Compound	Symmetry	Case	measured	Functional	Mean atomic volume [Å³ per atom]
Sc₆Mn₃AlGa₂C₃	No. 12	-	-	DFT (PBEsol)	15
scheelite LuVO₄	-	-	LuVO4 (I41/amd): volume 12.80 Å³/atom (298 K, diffraction)	r2SCAN meta-GGA	11
ZrAs₂O₆F₂	No. 164	uniaxially strained by -1.2% along [0001]	-	rev-vdW-DF2	15
RbAlHf₂O₆	No. 123	-	-	DFT (PBEsol)	14